DFT results

| Crystal | Symmetry | System | experiment | Functional | Remark | Result |
|---|---|---|---|---|---|---|
| 2H-WTe2 | - | - | - | DFT-HSE06 | - | strong optical absorption onset E_onset at 10 μm⁻¹ 1.723 eV; reflectance R at λ = 589 nm 40.81 %; optical constant n at 589 nm 4.349; extinction coefficient k at 589 nm 0.883; optical constant n at 193 nm 1.609; extinction coefficient k at 193 nm 2.523 |
| PbZnSe2 | Pmc2_1 | - | - | DFT-r2SCAN | - | strong optical absorption onset E_onset at 10 μm⁻¹ 2.621 eV; reflectance R at λ = 589 nm 27.44 %; optical constant n at 589 nm 3.200; extinction coefficient k at 589 nm 0.025; optical constant n at 193 nm 1.589; extinction coefficient k at 193 nm 1.630 |
| BiAlBr6 | R-3 | - | - | DFT-PBEsol | - | strong optical absorption onset E_onset at 10 μm⁻¹ 2.658 eV; reflectance R at λ = 589 nm 24.58 %; optical constant n at 589 nm 2.967; extinction coefficient k at 589 nm 0.000; optical constant n at 193 nm 1.776 |
| MgLi2SiS4 | I-42m | - | - | DFT-HSE06 | - | strong optical absorption onset E_onset at 10 μm⁻¹ 5.340 eV; reflectance R at λ = 589 nm 12.05 %; optical constant n at 589 nm 2.063; extinction coefficient k at 589 nm 0.000; optical constant n at 193 nm 3.010; extinction coefficient k at 193 nm 0.763 |
| BeZn2Te3 | Cmc2_1 | - | - | DFT-r2SCAN | - | strong optical absorption onset E_onset at 10 μm⁻¹ 3.242 eV; reflectance R at λ = 589 nm 25.29 %; optical constant n at 589 nm 3.023; extinction coefficient k at 589 nm 0.000; optical constant n at 193 nm 1.540; extinction coefficient k at 193 nm 2.689 |
| Ca2AgCuS2F2 | P-4m2 | on the lattice of Sr2AgCuS2F2 | - | DFT-HSE06 | - | strong optical absorption onset E_onset at 10 μm⁻¹ 3.945 eV; reflectance R at λ = 589 nm 15.99 %; optical constant n at 589 nm 2.333; extinction coefficient k at 589 nm 0.014; optical constant n at 193 nm 2.318; extinction coefficient k at 193 nm 1.262 |
| KBaAgHfS4 | P-42c | - | - | DFT-HSE06 | - | strong optical absorption onset E_onset at 10 μm⁻¹ 3.955 eV; reflectance R at λ = 589 nm 14.77 %; optical constant n at 589 nm 2.248; extinction coefficient k at 589 nm 0.000; optical constant n at 193 nm 2.076; extinction coefficient k at 193 nm 1.289 |
| MgPb5Se6 | R32 | - | - | DFT-r2SCAN | - | strong optical absorption onset E_onset at 10 μm⁻¹ 2.209 eV; reflectance R at λ = 589 nm 33.68 %; optical constant n at 589 nm 3.719; extinction coefficient k at 589 nm 0.403; optical constant n at 193 nm 1.029; extinction coefficient k at 193 nm 1.624 |
| TlAgMnSnBr6 | R3 | - | - | DFT-HSE06 | - | strong optical absorption onset E_onset at 10 μm⁻¹ 4.153 eV; reflectance R at λ = 589 nm 13.59 %; optical constant n at 589 nm 2.168; extinction coefficient k at 589 nm 0.000; optical constant n at 193 nm 2.245; extinction coefficient k at 193 nm 1.150 |
| CdHg3Zn3Se7 | R3m | - | - | mTASK | - | strong optical absorption onset E_onset at 10 μm⁻¹ 2.576 eV; reflectance R at λ = 589 nm 21.12 %; optical constant n at 589 nm 2.654; extinction coefficient k at 589 nm 0.329; optical constant n at 193 nm 2.357; extinction coefficient k at 193 nm 0.835 |
| ordered Mg0.5Zn0.25Cd0.25O | C2/m | on the lattice of Mg2ZnGeO4 | - | DFT-PBEsol | - | strong optical absorption onset E_onset at 10 μm⁻¹ 3.211 eV; reflectance R at λ = 589 nm 14.93 %; optical constant n at 589 nm 2.259; extinction coefficient k at 589 nm 0.003; optical constant n at 193 nm 2.049; extinction coefficient k at 193 nm 0.700 |
| SO2 | P4_2/mbc | - | SO2 (Aea2): refractive index 1.48 (film, at 670 nm, 85 K, two-angle laser interferometry) | Hartree-Fock | - | strong optical absorption onset E_onset at 10 μm⁻¹ 14.46 eV; reflectance R at λ = 589 nm 4.039 %; optical constant n at 589 nm 1.503; extinction coefficient k at 589 nm 0.000; optical constant n at 193 nm 1.547; extinction coefficient k at 193 nm 0.000 |
| Na2CdBr4 | Cmmm | -0.75% uniaxial strain along [001] | - | mTASK | - | strong optical absorption onset E_onset at 10 μm⁻¹ 5.886 eV; reflectance R at λ = 589 nm 5.436 %; optical constant n at 589 nm 1.608; extinction coefficient k at 589 nm 0.000; optical constant n at 193 nm 2.001; extinction coefficient k at 193 nm 0.317 |
| MgSnS2 | P4/nmm | on the lattice of MgSnSe2 | - | N12-SX | doubtful | strong optical absorption onset E_onset at 10 μm⁻¹ 2.107 eV; extinction coefficient k at 589 nm 0.457 |
| Zr2N2Te | Immm | - | - | r2SCANh | - | strong optical absorption onset E_onset at 10 μm⁻¹ 3.012 eV; reflectance R at λ = 589 nm 27.25 %; optical constant n at 589 nm 3.184; extinction coefficient k at 589 nm 0.048; optical constant n at 193 nm 2.012; extinction coefficient k at 193 nm 1.547 |
| SbF3 | P6_3/mmc | - | SbF3 (Ama2): refractive index 1.62 (at 589 nm, middle principal value) | AM05 | - | strong optical absorption onset E_onset at 10 μm⁻¹ 4.236 eV; reflectance R at λ = 589 nm 14.86 %; optical constant n at 589 nm 2.254; extinction coefficient k at 589 nm 0.000; optical constant n at 193 nm 2.161; extinction coefficient k at 193 nm 1.991 |
| Mg2As2O7 | P-1 | - | - | DFT-PBEsol | - | strong optical absorption onset E_onset at 10 μm⁻¹ 4.379 eV; reflectance R at λ = 589 nm 9.830 %; optical constant n at 589 nm 1.913; extinction coefficient k at 589 nm 0.000; optical constant n at 193 nm 1.939; extinction coefficient k at 193 nm 0.402 |
| YScAl2N4 | I-4m2 | - | - | r2SCANh | - | strong optical absorption onset E_onset at 10 μm⁻¹ 3.509 eV; reflectance R at λ = 589 nm 21.01 %; optical constant n at 589 nm 2.693; extinction coefficient k at 589 nm 0.000; optical constant n at 193 nm 2.588; extinction coefficient k at 193 nm 1.063 |
| Ag2MnSO6 | R3 | - | - | DFT-PBEsol | - | strong optical absorption onset E_onset at 10 μm⁻¹ 1.852 eV; reflectance R at λ = 589 nm 33.35 %; optical constant n at 589 nm 3.468; extinction coefficient k at 589 nm 0.922; optical constant n at 193 nm 1.644; extinction coefficient k at 193 nm 1.019 |
| BaCo2F6 | P-31m | - | - | DFT-PBEsol | - | strong optical absorption onset E_onset at 10 μm⁻¹ 5.873 eV; reflectance R at λ = 589 nm 4.183 %; optical constant n at 589 nm 1.514; extinction coefficient k at 589 nm 0.014; optical constant n at 193 nm 1.697; extinction coefficient k at 193 nm 0.545 |
| Mg3SSe2 | Immm | - | - | TPSS | - | strong optical absorption onset E_onset at 10 μm⁻¹ 4.050 eV; reflectance R at λ = 589 nm 20.74 %; optical constant n at 589 nm 2.672; extinction coefficient k at 589 nm 0.000; optical constant n at 193 nm 2.063; extinction coefficient k at 193 nm 2.176 |
| ordered Ba0.25Sr0.75O2 | Pmm2 | +2.25% shear strain between [001] and [100] | - | GW (G₀W₀@PBEsol) | - | strong optical absorption onset E_onset at 10 μm⁻¹ 6.744 eV; reflectance R at λ = 589 nm 5.593 %; optical constant n at 589 nm 1.619; extinction coefficient k at 589 nm 0.000; optical constant n at 193 nm 1.795; extinction coefficient k at 193 nm 0.121 |
| NaLi2AcP2 | P-3m1 | -0.8% uniaxial strain along [0001] | - | DFT-HSE06 | - | strong optical absorption onset E_onset at 10 μm⁻¹ 2.215 eV; reflectance R at λ = 589 nm 31.61 %; optical constant n at 589 nm 3.536; extinction coefficient k at 589 nm 0.328; optical constant n at 193 nm 2.099; extinction coefficient k at 193 nm 2.324 |
| MoSi2 | P6422 | on the lattice of TaSi2 | unstrained MoSi2 (C11b, I4/mmm): refractive index 4.744 (single crystal, at 619.9 nm, in the basal plane, ellipsometry) | DFT-HSE06 | - | strong optical absorption onset E_onset at 10 μm⁻¹ 1.331 eV; reflectance R at λ = 589 nm 54.11 %; optical constant n at 589 nm 5.679; extinction coefficient k at 589 nm 2.212; optical constant n at 193 nm 2.347; extinction coefficient k at 193 nm 3.827 |